Computed values

Crystal & Space group & Case & Functional & Remark & Result & observed \\
\hline
CoFe & R3̄m, no. 166 & - & MEAM (force field) & - & volume 12 Å³ per atom & CoFe (Pm-3m): volume = 11.66 Å³/atom (diffraction) \\
CuZnO₂ & P3m1, no. 156 & - & PBE & - & formation enthalpy -0.9 eV per atom & - \\
TaNbO₅ & P2/m, no. 10 & +2.25% shear strain between [001] and [010] & PBEsol & - & calculated smallest valence-to-conduction band gap at the same k-point 1.852 eV & - \\
LaBi2 & Cmce & - & PW91 & - & volume 34 Å³ per atom & - \\
In₃P₂Sb & P3m1, no. 156 & - & PBEsol & - & elastic constant C44 22.80 GPa; Hill-averaged Poisson ratio 0.300; Vickers hardness (empirical model) 3.866 GPa; polycrystalline longitudinal sound velocity 4.165 km/s; isotropic aggregate V_S 2.227 km/s; Debye temperature derived from elastic moduli 243.0 K & - \\
TiW₂NbCo₈ & R3m, no. 160 & - & MACE-MPA-0 (machine-learned potential) & without LO-TO splitting & highest Γ-point phonon frequency 354 cm⁻¹ & - \\
MoZrTi₂Si₄ & Pmmm, no. 47 & - & WC & - & formation enthalpy -0.5 eV per atom & - \\
Ni₄As₃Bi & Pmm2, no. 25 & - & MACE-MPA-0 (machine-learned potential) & - & volume 16 Å³ per atom & - \\
Pb₃HfNb₂O₉ & Cmmm, no. 65 & - & LAK & doubtful: it includes the strain energy of another functional's geometry & formation enthalpy -2.4 eV per atom & - \\
CoCu & Imma, no. 74 & - & PET-OMat-S (machine-learned potential) & - & volume 11 Å³ per atom & - \\
β-GaAlO₃ & - & - & LDA & - & shortest Al–neighbor distance in the first coordination shell 1.841 angstrom; first-shell Al bond distance (max.) 1.987 angstrom & - \\
SrPbZrTiO₆ & P4mm, no. 99 & -3% uniaxial strain along [001] & MACE-MPA-0 (machine-learned potential) & - & volume 14 Å³ per atom & - \\
TaV₂CN₂ & Amm2, no. 38 & - & PET-OMAD-S (machine-learned potential) & - & volume 9 Å³ per atom & - \\
Sc3InAl4N8 & R-3m & - & PBEsol & doubtful: it includes the strain energy of another functional's geometry & formation enthalpy -1.4 eV per atom & - \\
Ba₂CaMoO₆ & I4/m, no. 87 & - & PET-OMAD-S (machine-learned potential) & - & volume 15 Å³ per atom & Ba2CaMoO6 (Fm-3m): volume = 14.71 Å³/atom (diffraction) \\
Sr₂HfZrO₆ & Pmm2, no. 25 & - & MACE-MPA-0 (machine-learned potential) & - & compression modulus 142 GPa & - \\
Nb₂CN & Pmmn, no. 59 & +2% uniaxial strain along [001] & PBEsol & - & electronic DOS in a window of about ±0.2 eV centered on the Fermi energy 0.420 states/eV per atom; strain energy E_s 4.891 meV atom⁻¹; axial stress under uniaxial loading (tensile positive) 7.566 GPa & - \\
B1 aluminum nitride & - & - & PBE & - & total (electronic + ionic) dielectric constant 20 & AlN (hexagonal, P63mc): static permittivity = 8.5 \\
HfN & P63/mmc & - & LDA & doubtful & volume 11 Å³ per atom & HfN (Fm-3m): volume = 11.53 Å³/atom (diffraction) \\
Ag₂HN & R3m, no. 160 & - & PBE & - & formation enthalpy 0.7 eV per atom & - \\
PdAu2Cu & P3m1 & at 8 GPa & MACE-MPA-0 (machine-learned potential) & - & volume 15 Å³ per atom & - \\
SnSi₄C & P3m1, no. 156 & - & MACE-MPA-0 (machine-learned potential) & doubtful: it relaxed to a cell whose proportions differ from the given one's by over 8% & G_Hill 11.41 GPa; Young's modulus E in the Hill approximation 32.26 GPa; elastic constant C11 66.41 GPa; elastic constant C12 44.61 GPa; elastic constant C13 78.17 GPa; elastic constant C33 163.1 GPa & - \\
Au & Fm-3m & - & r2SCAN & - & volume 18 Å³ per atom & volume = 16.88 Å³/atom (293 K, diffraction) \\
PbLa₂TiO₆ & R3̄, no. 148 & - & mBJ & - & electron effective mass m* 1.34 m_e & - \\
ordered In₀.₇₅Ga₀.₂₅N & Pc, no. 7 & - & r2SCAN & - & volumetric mass density 6.737 g/cc; ⟨d_NN⟩ 2.053 angstrom; a-axis length 5.595 angstrom; b-axis lattice constant 6.936 angstrom; c lattice constant 5.973 angstrom; β (conventional cell) 90.03 degrees & - \\
Fe3C & Pnma & -2.4% biaxial strain in the (001) plane & PBEsol & doubtful & strain energy E_s 12.73 meV atom⁻¹ & - \\
Li₂CuIn & Fm3̄m, no. 225 & - & PET-OMat-S (machine-learned potential) & without LO-TO splitting & highest Γ-point phonon frequency 375 cm⁻¹ & - \\
BO2N & - & sheet, +1% uniaxial strain in its plane, at right angles to a shortest lattice vector & rev-vdW-DF2 & doubtful & ionisation energy 7.8 eV & - \\
ordered ZnSe₀.₅Te₀.₅ & R3m, no. 160 & +2% uniaxial strain along [0001], other dimensions held & RPBE & - & softest optical mode frequency at q = 0 (negative if unstable) 45.54 cm⁻¹ & - \\
Zr₃O & P6₃22, no. 182 & -1.5% uniaxial strain along [11-20], other dimensions held & PBEsol & - & ⟨d_NN⟩ 2.235 angstrom; shortest Zr–neighbor distance in the first coordination shell 2.231 angstrom; first-shell Zr bond distance (max.) 2.249 angstrom & - \\
Sr₂HfSnO₆ & Fm3̄m, no. 225 & - & SevenNet-l3i5 (machine-learned potential) & - & volume 14 Å³ per atom & - \\
Zn₂Ga₂O₅ & P6₃/mmc, no. 194 & on the lattice of Zn2In2O5 & revPBE & - & orientationally averaged effective hole mass (harmonic average) 2.646 m_e & - \\